{"compound": "rhombohedral YIn3O6", "space_group": "R3, No. 146", "method": "LDA", "formation energy [eV per atom]": -2.42}
{"compound": "ScB2N3", "space_group": "P63/mcm", "system": "on the lattice of AlB2N3", "method": "HSE", "calculated smallest direct gap [eV]": 2.120}
{"compound": "β-lithium aluminum hydride", "system": "-1% axial strain in the [001] direction", "method": "GGA-PBEsol", "hole mass (harmonic mean over directions) [m_e]": 0.995, "energy relative to the unstrained cell [meV/atom]": 0.221, "uniaxial stress, positive in tension [GPa]": -0.578}
{"compound": "Ba2CoBiO6", "space_group": "I4/mmm", "method": "PBE+U", "magnetic moment [μB per atom]": 0.00}
{"compound": "wurtzite cadmium selenide", "space_group": "P6_3mc, No. 186", "method": "HSE06@PBE", "calculated smallest direct gap [eV]": 1.434, "observed": "band gap = 1.7 eV (hexagonal)"}
{"compound": "VMoN2", "space_group": "P-3m1", "method": "r²SCAN", "formation energy [eV per atom]": -0.91}
{"compound": "cubic strontium hafnate", "system": "at a pressure of 5 GPa", "method": "GGA-PBE", "remark": "without LO-TO splitting", "highest zone-center phonon [cm⁻¹]": 600}
{"compound": "Sn3GeSSe2Te", "system": "ultrathin sheet, in the unit cell of Pb3GeSSe2Te", "method": "PBE+rVV10L", "calculated smallest direct gap [eV]": 1.030}
{"compound": "tetragonal TiNbN2", "space_group": "P4/mmm, No. 123", "method": "GGA-PBEsol", "formation energy [eV per atom]": -1.58}
{"compound": "orthorhombic TiTaNi2Al4", "space_group": "Pmm2, No. 25", "system": "[001], [010] shear strain component = +0.75%", "method": "revTPSS", "density of states at the Fermi level [states/eV per atom]": 0.648}
{"compound": "hexagonal ordered W0.6Mo0.4N", "space_group": "P-6m2, No. 187", "method": "LDA", "density of states within about 0.2 eV of the Fermi level [states/eV per atom]": 0.547}
{"compound": "MgMnCl4", "system": "ultrathin sheet", "method": "GGA-PBE", "electron affinity [eV]": 4.41}
{"compound": "hexagonal LuLaRu6Si4", "space_group": "P6/mmm, No. 191", "system": "(0001) plane strained biaxially by -3%", "method": "r²SCAN", "lattice constant a [Å]": 5.406, "lattice constant c [Å]": 7.407, "density [g/cm³]": 9.146, "mean distance to the nearest neighbour [Å]": 2.530, "shortest distance from Si to its first shell of neighbours [Å]": 2.404, "longest distance from Si to its first shell of neighbours [Å]": 2.439}
{"compound": "PtCoSi4", "space_group": "P4/mmm", "method": "SevenNet-l3i5 (machine-learned potential)", "shear modulus (Hill average) [GPa]": 35.45, "Young's modulus (Hill average) [GPa]": 99.21, "elastic constant C11 [GPa]": 226.0, "elastic constant C12 [GPa]": 111.7, "elastic constant C13 [GPa]": 151.5, "elastic constant C33 [GPa]": 198.5}
{"compound": "rhombohedral ScLaBiFeO6", "space_group": "R3, No. 146", "system": "+0.75% axial strain in the [0001] direction", "method": "r²SCAN", "remark": "not the ground state", "mean transverse strain [%]": -0.124}
{"compound": "InGaAlAs3", "space_group": "P3m1", "system": "-0.75% uniaxial strain along [11-20]", "method": "PBE+D3(BJ)", "energy relative to the unstrained cell [meV/atom]": 0.404, "uniaxial stress, positive in tension [GPa]": -0.703}
{"compound": "GeSiO4", "space_group": "C2/m", "system": "at 1.5 GPa", "method": "GGA-PBEsol", "electron effective mass [electron masses]": 0.36}
{"compound": "zincblende aluminum nitride", "system": "(111) plane strained biaxially by -1%", "method": "vdW-DF-C09", "remark": "without LO-TO splitting", "highest zone-center phonon [cm⁻¹]": 671, "observed": "AlN (F-43m): highest zone-centre phonon = 646 cm⁻¹ (film, infrared spectroscopic ellipsometry)"}
{"compound": "tetragonal YScN2", "space_group": "P4/mmm, No. 123", "system": "-4.5% axial strain in the [100] direction", "method": "r²SCAN", "energy relative to the unstrained cell [meV/atom]": 31.17, "uniaxial stress, positive in tension [GPa]": -17.04}
{"compound": "cubic Ag4NiF7", "space_group": "F-43m, No. 216", "method": "PBE+U", "lattice constant a [Å]": 9.575}
{"compound": "GeSi2O6", "space_group": "C222", "system": "-0.5% uniaxial strain along [100]", "method": "GGA-PBEsol", "electron effective mass [electron masses]": 0.54}
{"compound": "rhombohedral BiAlO3", "space_group": "R3c", "system": "+1.2% uniaxial strain along [0001]", "method": "PET-MAD-S 1.6 (machine-learned potential)", "energy relative to the unstrained cell [meV/atom]": 1.136, "uniaxial stress, positive in tension [GPa]": 2.731}
{"compound": "B2 CuZr", "system": "(111) plane strained biaxially by -1.5%", "method": "EAM (force field)", "energy relative to the unstrained cell [meV/atom]": 6.145, "mean in-plane stress, positive in tension [GPa]": -4.045}
{"compound": "tetragonal ordered GaP0.5As0.5", "space_group": "P-4m2, No. 115", "system": "in the unit cell of In2PAs", "method": "PET-OMat-S (machine-learned potential)", "elastic constant C44 [GPa]": 32.55, "Poisson's ratio (Hill average)": -0.051, "longitudinal speed of sound in a polycrystal [km/s]": 3.977, "transverse speed of sound in a polycrystal [km/s]": 2.879, "elastic Debye temperature [K]": 304.9}